{"compound": "LiSc₂BiO₆", "space_group": "R3, #146", "system": "at 8 GPa", "method": "DFT (PBEsol)", "V/N [Å3/atom]": 11.3}
{"compound": "PtSeTe", "space_group": "C2/m", "method": "PET-OMat-S (machine-learned potential)", "enthalpy of formation [eV atom⁻¹]": -0.39}
{"compound": "Sr₂PbO₄", "space_group": "P2₁/m, #11", "observed": "Sr2PbO4 (Pbam): volume 15.47 Å³/atom (diffraction)", "method": "hybrid DFT (HSE06)", "V/N [Å3/atom]": 18.9}
{"compound": "KAgO2", "space_group": "C2/c", "system": "+1.5% biaxial strain in the (001) plane", "method": "DFT (r2SCAN)", "maximum distance from K to its first-shell neighbors [Å]": 2.982, "strain component in the direction normal to (001) [%]": -0.469}
{"compound": "Sc3In", "space_group": "P63/mmc", "system": "on the lattice of Ti3In", "method": "LDA (VWN)", "average DOS within approximately ±0.2 eV of the Fermi level [states/eV per atom]": 1.657}
{"compound": "Ba3Sc2Cu2O5Te2", "space_group": "I4/mmm", "method": "HISS", "C13 [GPa]": 52.61, "C33 [GPa]": 94.03, "C44 [GPa]": 33.54, "ν (Hill average)": 0.285, "longitudinal sound velocity vl (polycrystalline) [km s⁻¹]": 4.724, "polycrystalline transverse sound velocity [km s⁻¹]": 2.591}
{"compound": "PtAgBi₂", "space_group": "P-3m1, #164", "method": "mBEEF", "V/N [Å3/atom]": 24.0}
{"compound": "CS₁₄", "space_group": "R-3m, #166", "system": "at 4.5 GPa", "observed": "CS14 (R-3m) at ambient pressure: volume 25.30 Å³/atom (diffraction)", "method": "SevenNet-0+D3(BJ) (machine-learned potential)", "V/N [Å3/atom]": 20.7}